Calculated properties

[DFT (r2SCAN)] Cr1 Cs1 Mn1 N4 Sr1 in P2₁: maximum magnetic moment on an individual atom = 2.38 μB, magnetization = 0.00 T, magnitude of the spin polarisation of the Fermi-level density of states = 0.00 %
[DFT (r2SCAN)] double perovskite LiBa₂OsO₆: maximum magnetic moment on an individual atom = 0.45 μB, magnetization = 0.09 T, energy gain of the FM state over the most stable alternative spin configuration = 12 meV per magnetic atom
[DFT (r2SCAN)] Cr1 O2 in Pa-3: maximum magnetic moment on an individual atom = 2.04 μB, magnetization = 0.89 T, magnitude of the spin polarisation of the Fermi-level density of states = 100 %, energy gain of the FM state over the most stable alternative spin configuration = 212 meV per magnetic atom; vs expt.: Cr1 O2 (rutile, P42/mnm): saturation magnetisation = 0.616 T
[DFT (r2SCAN)] K2 O5 V2 in Pbam (remark: the magnetic order is undecided): maximum magnetic moment on an individual atom = 0.71 μB, magnetization = 0.17 T, magnitude of the spin polarisation of the Fermi-level density of states = 100 %, energy gain of the FM state over the most stable alternative spin configuration = 2 meV per magnetic atom
[hybrid DFT (HSE06)] Ca1 F8 Gd4 Li2 Mg4 O16 Si4 in I4₁22 (remark: the magnetic order is undecided): maximum magnetic moment on an individual atom = 6.89 μB, magnetization = 0.00 T, energy gain of the FM state over the most stable alternative spin configuration = 0.0 meV per magnetic atom
[DFT (r2SCAN)] O17 Ti9 in C2/m (remark: the magnetic order is undecided): maximum magnetic moment on an individual atom = 0.41 μB, magnetization = 0.06 T, magnitude of the spin polarisation of the Fermi-level density of states = 43 %
[DFT (r2SCAN)] Hf1 N3 Y2 in P6₃/mmc (remark: the magnetic order is undecided): maximum magnetic moment on an individual atom = 0.11 μB, magnetization = 0.06 T, magnitude of the spin polarisation of the Fermi-level density of states = 6 %
[r2SCAN+U] Hf1 Mn1 O3 in Pba2: maximum magnetic moment on an individual atom = 4.23 μB, magnetization = 0.00 T, energy gain of the FM state over the most stable alternative spin configuration = -12 meV per magnetic atom
[r2SCAN+U] Ca2Ti5O9 in Pmm2: maximum magnetic moment on an individual atom = 0.69 μB, magnetization = 0.00 T, energy gain of the FM state over the most stable alternative spin configuration = -104 meV per magnetic atom
[DFT (r2SCAN)] NaBi12O20 in I23 (remark: the magnetic order is undecided): maximum magnetic moment on an individual atom = 0.17 μB, magnetization = 0.06 T, magnitude of the spin polarisation of the Fermi-level density of states = 66 %, energy gain of the FM state over the most stable alternative spin configuration = 2 meV per magnetic atom
[DFT (r2SCAN)] Co18 Fe6 Ge1 K3 P14 in Cmm2: maximum magnetic moment on an individual atom = 2.28 μB, magnetization = 0.00 T, magnitude of the spin polarisation of the Fermi-level density of states = 0.00 %, energy gain of the FM state over the most stable alternative spin configuration = -22 meV per magnetic atom
[r2SCAN0] Ba35MnO36 in P3m1 (remark: the magnetic order is undecided): maximum magnetic moment on an individual atom = 4.00 μB, magnetization = 0.04 T
[r2SCAN+rVV10] K1 Se2 in Fmmm (remark: the magnetic order is undecided): maximum magnetic moment on an individual atom = 0.07 μB, magnetization = 0.01 T, magnitude of the spin polarisation of the Fermi-level density of states = 52 %, energy gain of the FM state over the most stable alternative spin configuration = 1.4 meV per magnetic atom
[r2SCAN+U] Al1 Li1 Mg2 O8 V4 in I-42d: maximum magnetic moment on an individual atom = 2.18 μB, magnetization = 0.00 T, energy gain of the FM state over the most stable alternative spin configuration = -251 meV per magnetic atom
[DFT (r2SCAN)] Co2Ni3Te in P63/m: maximum magnetic moment on an individual atom = 2.08 μB, magnetization = 0.77 T, magnitude of the spin polarisation of the Fermi-level density of states = 34 %, energy gain of the FM state over the most stable alternative spin configuration = 16 meV per magnetic atom
[DFT (r2SCAN)] Ag2 Ca1 Eu2 in P4/mbm: maximum magnetic moment on an individual atom = 6.93 μB, magnetization = 0.00 T, magnitude of the spin polarisation of the Fermi-level density of states = 0.00 %, energy gain of the FM state over the most stable alternative spin configuration = -19 meV per magnetic atom
[r2SCAN+U] Al4 Mo2 O9 in P-3c1: maximum magnetic moment on an individual atom = 1.65 μB, energy gain of the FM state over the most stable alternative spin configuration = -193 meV per magnetic atom
[DFT (r2SCAN)] MnFe5Ge3 in P-31m (remark: the magnetic order is undecided): maximum magnetic moment on an individual atom = 3.43 μB, magnetization = 1.16 T, magnitude of the spin polarisation of the Fermi-level density of states = 43 %, energy gain of the FM state over the most stable alternative spin configuration = -18 meV per magnetic atom
[DFT (r2SCAN)] Nb1 Pr1 Ru2 in P4/mmm (remark: 4f moments left out; the magnetic order is undecided): maximum magnetic moment on an individual atom = 0.12 μB, magnetization = 0.04 T, magnitude of the spin polarisation of the Fermi-level density of states = 22 %, energy gain of the FM state over the most stable alternative spin configuration = 2 meV per magnetic atom
[DFT (r2SCAN)] La1 Ni2 Pt3 in P6/mmm (remark: the magnetic order is undecided): maximum magnetic moment on an individual atom = 0.40 μB, magnetization = 0.00 T, magnitude of the spin polarisation of the Fermi-level density of states = 0.00 %, energy gain of the FM state over the most stable alternative spin configuration = -2 meV per magnetic atom
[r2SCAN+U] O28 Ti5 V7 in R3 (remark: the magnetic order is undecided): maximum magnetic moment on an individual atom = 0.22 μB, magnetization = 0.02 T, magnitude of the spin polarisation of the Fermi-level density of states = 82 %, energy gain of the FM state over the most stable alternative spin configuration = 0.0 meV per magnetic atom
[DFT (r2SCAN)] Ca3La3Os2O12 in P1: maximum magnetic moment on an individual atom = 1.35 μB, magnetization = 0.00 T, energy gain of the FM state over the most stable alternative spin configuration = -5 meV per magnetic atom
[DFT (r2SCAN)] La2Tl in Pnma: maximum magnetic moment on an individual atom = 0.41 μB, magnetization = 0.12 T, magnitude of the spin polarisation of the Fermi-level density of states = 68 %, energy gain of the FM state over the most stable alternative spin configuration = 18 meV per magnetic atom
[DFT (r2SCAN)] Ce6 O12 Si1 in R-3 (remark: the magnetic order is undecided): maximum magnetic moment on an individual atom = 0.63 μB, magnetization = 0.17 T, magnitude of the spin polarisation of the Fermi-level density of states = 100 %, energy gain of the FM state over the most stable alternative spin configuration = 4 meV per magnetic atom
[DFT (r2SCAN)] Pt8 V1 in I4/mmm (remark: the magnetic order is undecided): maximum magnetic moment on an individual atom = 0.59 μB, magnetization = 0.01 T, magnitude of the spin polarisation of the Fermi-level density of states = 13 %, energy gain of the FM state over the most stable alternative spin configuration = -2 meV per magnetic atom
[r2SCAN+U] pyrochlore Lu₂V₂O₇: maximum magnetic moment on an individual atom = 0.84 μB, magnetization = 0.19 T, energy gain of the FM state over the most stable alternative spin configuration = 6 meV per magnetic atom; vs expt.: ordered moment = 0.97 μB (powder, for V, 5 K, SQUID saturation moment per V), saturation moment per atom = 0.169 μB (pyrochlore, 4.2 K)
[OFR2] Fe1 Ga1 in P4/mmm: maximum magnetic moment on an individual atom = 2.33 μB, magnetization = 0.00 T, magnitude of the spin polarisation of the Fermi-level density of states = 0.00 %, energy gain of the FM state over the most stable alternative spin configuration = -96 meV per magnetic atom
[r2SCANh] B2 Hf1 Ni1 O6 in R-3 (remark: the magnetic order is undecided): maximum magnetic moment on an individual atom = 1.73 μB, magnetization = 0.00 T, energy gain of the FM state over the most stable alternative spin configuration = -1 meV per magnetic atom
[DFT (r2SCAN)] O25 V1 W8 in P-1 (remark: the magnetic order is undecided): maximum magnetic moment on an individual atom = 0.64 μB, magnetization = 0.01 T, magnitude of the spin polarisation of the Fermi-level density of states = 40 %, energy gain of the FM state over the most stable alternative spin configuration = 0.0 meV per magnetic atom
[DFT (r2SCAN)] Ca6 K1 O8 in P2₁/c (remark: the magnetic order is undecided): maximum magnetic moment on an individual atom = 0.32 μB, magnetization = 0.05 T, magnitude of the spin polarisation of the Fermi-level density of states = 70 %, energy gain of the FM state over the most stable alternative spin configuration = 0.0 meV per magnetic atom
[r2SCAN+rVV10] Cd8 Gd1 Hg23 P1 S31 in Cm (remark: the magnetic order is undecided): maximum magnetic moment on an individual atom = 6.97 μB, magnetization = 0.05 T, energy gain of the FM state over the most stable alternative spin configuration = 0.0 meV per magnetic atom
[DFT (r2SCAN)] Ba1 Ce2 O4 in Pnma (remark: the magnetic order is undecided): maximum magnetic moment on an individual atom = 0.92 μB, magnetization = 0.19 T, energy gain of the FM state over the most stable alternative spin configuration = 0.0 meV per magnetic atom